First-principles data

FeTeSe (Pmn21), +2% biaxial strain in the (001) plane; PBE; longest distance from Se to its first shell of neighbours 2.801 Å; strain normal to the (001) plane -0.627 %
GeSb2Se2Te2 (Imm2); MACE-MPA-0 (machine-learned potential); volume 30.5 Å³/atom
In6PAs3Sb2 (P3m1), (0001)-plane biaxial strain: -1.2%; SevenNet-0 (machine-learned potential); energy relative to the unstrained cell 1.648 meV/atom; mean in-plane stress, positive in tension -0.881 GPa
pyrite-type platinum diphosphide (Pa-3); HSE06@PBE; calculated smallest direct gap 2.123 eV
GeSiCSn (Pmm2); PET-OMat-S (machine-learned potential); volume 18.8 Å³/atom
Mn2ZnAl (P4/mmm); PBE (remark: doubtful: it includes the strain energy of another functional's geometry); formation energy -0.09 eV/atom
IrPt3Si4 (Pm), +1.2% biaxial strain in the (010) plane; r2SCAN; longest distance from Ir to its first shell of neighbours 2.967 Å; strain normal to the (010) plane -1.275 %
delta-TiH2 (Fm-3m), +1.2% uniaxial strain along [111]; r2SCAN; volume 7.1 Å³/atom [experimental value: unstrained TiH2 (Fm-3m): volume = 7.25 Å³/atom (diffraction)]
Ni4NbGe3 (Pm); PET-OMat-S (machine-learned potential); lowest optical phonon at the zone centre (negative if imaginary) 64.76 cm⁻¹
SnCdTiTe4 (R3m); rVV10 (remark: doubtful); lattice constant c 42.71 Å
rock-salt InN (Fm-3m), on the lattice of HfN; WC; bulk modulus 279 GPa [experimental value: InN (rock-salt, Fm-3m): bulk modulus = 163 GPa (high-pressure phase, zero-pressure value, energy-dispersive XRD)]
CsCl-type LaMg, (110)-plane biaxial strain: -0.5%; PBE; density 4.381 g/cm³; mean distance to the nearest neighbour 3.417 Å; shortest distance from Mg to its first shell of neighbours 3.417 Å; longest distance from Mg to its first shell of neighbours 3.434 Å; strain normal to the (110) plane 0.225 %
ordered SbTa0.5Nb0.5S4, two-dimensional crystal, biaxial strain ε_∥ = -0.5%; HSE06+D3(BJ)-ATM; calculated band gap 0.00 eV
CaI2, sheet; PBE; formation energy -1.92 eV/atom
ZrWSn2Se4S4 (C2/m), (100)-plane biaxial strain: +0.75%; revPBE; volume 27.6 Å³/atom
monoclinic barium bismuthate (C2/m); PBEsol; volume 16.5 Å³/atom [experimental value: volume = 16.35 Å³/atom (diffraction)]
MnPtNi6 (P4/mmm), at the lattice parameters of MnCoNi6; LDA; magnetic moment 0.51 μB/atom
ordered In0.25Ga0.75Te (P3m1); SevenNet-0+D3(BJ) (machine-learned potential) (remark: without LO-TO splitting); highest zone-center phonon 250 cm-1
zinc-blende cadmium selenide, [001] axis strained uniaxially by +3%; revPBE+D3(BJ); energy relative to the unstrained cell 1.532 meV/atom; uniaxial stress, positive in tension 0.610 GPa
Cs3Ag2Cl5 (P4/mmm); PBE; electron effective mass 0.48 m_e
CaCl2-type calcium bromide (Pnnm), (100)-plane biaxial strain: -2.4%; PBEsol; lowest optical phonon at the zone centre (negative if imaginary) 36.02 cm⁻¹
RhCo3 (Cmmm), biaxially strained by +1.6% in the (010) plane, cell otherwise fixed; PBE; magnetic moment 1.46 μB/atom
TaNbTe5 (Pm); PET-OMat-S (machine-learned potential); formation energy -0.03 eV/atom
CuAg2TeS3I (Cm); SevenNet-0+D3(BJ) (machine-learned potential); formation energy -0.19 eV/atom
Pb2HfRuO6 (C2/m); PBEsol; density 10.20 g/cm³; mean distance to the nearest neighbour 2.109 Å; lattice constant a 9.789 Å; lattice constant b 5.657 Å; lattice constant c 5.700 Å; β of the conventional cell 125.4 °
ordered Ni2Ge1.5Si1.5 (P-6m2); LDA (remark: doubtful: it includes the strain energy of another functional's geometry); formation energy -0.35 eV/atom
double perovskite barium iron molybdate (Fm-3m), [111] axis strained uniaxially by -0.75%; PBEsol; volume 13.0 Å³/atom [experimental value: unstrained Ba2FeMoO6 (Fm-3m): volume = 13.13 Å³/atom (diffraction)]
MgZnO2 (Pmn21), +3% uniaxial strain along [010]; PET-OMat-S (machine-learned potential); energy relative to the unstrained cell 2.507 meV/atom; uniaxial stress, positive in tension 2.328 GPa
zinc-blende gallium nitride; GFN1-xTB (tight binding) (remark: without LO-TO splitting); highest zone-center phonon 409 cm-1 [experimental value: highest zone-centre phonon = 552 cm⁻¹]
Cs2GeCl6 (Fm-3m), -1.5% biaxial strain in the (001) plane; PBEsol; volume 29.1 Å³/atom [experimental value: unstrained Cs2GeCl6 (Fm-3m): volume = 29.56 Å³/atom (diffraction)]
ordered SnS0.25Se1.75 (P3m1); rev-vdW-DF2 (remark: doubtful: the gap is so narrow that the bands may be inverted); hole mass (harmonic mean over directions) 0.506 m_e
ordered PbGe0.5Si2.5 (Cm), [010] axis strained uniaxially by -2%; r2SCAN; lattice constant a 8.183 Å; lattice constant b 8.105 Å; lattice constant c 5.879 Å; density 5.345 g/cm³; mean distance to the nearest neighbour 2.456 Å; shortest distance from Si to its first shell of neighbours 2.396 Å